Calculated properties

formula, space group, case, lab value, theory, remark, result
Cu4PtPd3, No. 229, -, -, HSE06 hybrid DFT, doubtful: it includes the strain energy of another functional's geometry, mixing energy relative to PdCu and PtCu in the Pm-3m structure -5.279 meV per atom
SnCoNa2O4, No. 10, "Cl replacing O (3-fold site), site fraction 1/16", -, DFT (PBEsol), -, total spin moment per cell 11.06 μ_B; maximum site-projected spin moment 2.434 μ_B
RuV5, No. 65, -, -, r2SCAN meta-GGA, -, DOS near EF (about ±0.4 eV) 1.000 states/eV per atom
NbCo5, F-43m, "Mo substituting for Nb, 1 in 4", -, TM, doubtful, DOS near EF (about ±0.4 eV) 1.309 states/eV per atom; near-EF spin polarization -56.31 %; total spin moment per cell 25.01 μ_B; maximum site-projected spin moment 1.586 μ_B
Zr5Sb3As, No. 193, "P replacing Sb, site fraction 1/12", -, optPBE-vdW, doubtful: it includes the strain energy of another functional's geometry, ΔE_sub -0.5 eV
MgCd2ZnSe4, P3m1, "Bi substituting for Se (next to 3 Mg and 1 Zn), 1 in 16", -, HSE06 hybrid DFT, doubtful, computed largest gap near EF 0.441 eV; total spin moment per cell 1 μ_B
Al2Ca3Si2, No. 71, "(100)-oriented surface, film 10.2 angstroms in thickness", -, HSE06 hybrid DFT, -, work function Φ 4.0 eV
Au2MnMg, -, "(110) film, ca. 9 Å thick, outermost magnesium exchanged for aluminum", -, HSE03, -, computed band gap 0.0 eV
Ag3Ti3S8, No. 166, "neutral S vacancy (next to 2 Ag and 2 Ti), 28 atoms/cell", -, DFT (PBEsol), -, DOS near EF (about ±0.4 eV) 0.426 states/eV per atom
Mg2Cd3S3Se2, R3m, -, -, r2SCAN+D4, -, directionally averaged hole effective mass (harmonic mean) 0.440 m_0
GaCaSrSi, No. 38, "Sc replacing Ca, site fraction 1/7", -, vdW-DF2, doubtful: it includes the strain energy of another functional's geometry, ΔE_sub 0.5 eV
InAg2Mg2, -, "(100) film, approximately 8 Å thick, indexed in the ordered unit cell, with Hg on the outermost Ag sites", -, HISS, doubtful, work function Φ 4.0 eV
Pd4Os3, No. 12, -, -, HSE06 hybrid DFT, -, DOS near EF (about ±0.4 eV) 0.725 states/eV per atom
V2WNbS8, No. 156, "neutral Li interstitial defect, 36 atoms per supercell, pure elements as reference", -, r2SCAN+rVV10, doubtful: it includes the strain energy of another functional's geometry, energy of formation -2.3 eV
Ir3Ti5, No. 123, "Mo replacing Ti (site 3 of 3), site fraction 1/20", -, HSE06 hybrid DFT, -, ΔE_sub 1.4 eV
PdTi4S8, No. 119, -, -, MACE-MPA-0 (machine-learned potential), -, heat of formation -1.2 eV atom⁻¹
TaNb2Co9, -, "(0001) film, about 12 Å thick (on the ordered crystal's own axes), with Al for the outermost Co", -, DFT (PBEsol), -, work function Φ 4.3 eV
CrW, No. 221, "(110)-oriented surface, film 6.4 angstroms in thickness", -, DFT-LDA, -, work function Φ 5.1 eV
Sn3Zr2S7Se3, No. 8, -, -, HSE06+D3, -, average interlayer spacing 6.189 angstrom
AlCu2Co, No. 12, "(010)-oriented surface, film 5.4 angstroms in thickness", -, DFT (PBEsol), doubtful, near-EF spin polarization -36.46 %
ordered Hf0.5Zr0.5SnS4, No. 12, "As replacing S (next to 1 Hf, 1 Sn and 1 Zr), site fraction 1/32", -, r2SCAN+D3(BJ), -, computed largest gap near EF 0.375 eV; computed HOMO-LUMO energy gap ΔEHL 0.375 eV
ordered LiBaP0.5Sb0.5, No. 187, "(11-20)-oriented surface, film 7.0 angstroms in thickness", -, DFT-LDA, -, computed lowest direct bandgap 0.447 eV
Al2Ni3PdHf2, No. 115, -, -, HSE06 hybrid DFT, -, DOS near EF (about ±0.4 eV) 0.475 states/eV per atom
CoRu3Cu2Al6, I4mm, -, -, DFT (PBEsol), "doubtful: the average over energy may be far from the value at the Fermi level itself, and can even change the other way", DOS near EF (about ±0.4 eV) 0.355 states/eV per atom
Bi2SnO5, Cmc21, -, -, HSE06 hybrid DFT, -, cell parameter a 16.61 angstrom; cell parameter along the b axis 5.650 angstrom; length of lattice vector c 5.572 angstrom; D_calc 7.836 g/cc; average nearest-neighbour interatomic distance 2.030 angstrom; mean bond length at the Sn site for 4-fold coordination 1.951 angstrom
NiAs-type TiSe, No. 194, "Sb replacing Ti, site fraction 1/18", -, r2SCAN+D3(BJ), doubtful: it includes the strain energy of another functional's geometry, ΔE_sub 4.4 eV
ZnKSb, No. 194, -, volume 31.24 Å³/atom (diffraction), HSE06 hybrid DFT, -, mean atomic volume 32 Å3/atom
NaInP, C2/m, "Ge substituting for P, 1 in 12", -, DFT (PBEsol), -, computed largest gap near EF 0.260 eV; computed HOMO-LUMO energy gap ΔEHL 0.000 eV
Al2Ga2BAs5, No. 160, "(11-20)-oriented surface, film 5.8 angstroms in thickness", -, WC, -, electron affinity 4.6 eV
ε-Fe3Ge, -, "(10-11)-oriented surface, film 9.0 angstroms in thickness", -, WC, -, computed band gap 0.0 eV
RhIr5, No. 38, "Pd replacing Rh, site fraction 1/6", -, HSE06 hybrid DFT, -, DOS near EF (about ±0.4 eV) 0.977 states/eV per atom
ordered Ga0.875Al0.125P0.5As0.5, No. 156, -, -, DFT (PBEsol), -, elastic constant C13 33.38 GPa; elastic constant C33 169.7 GPa; elastic constant C44 37.20 GPa; Hill-averaged Poisson ratio 0.249; empirical-model Hv 6.974 GPa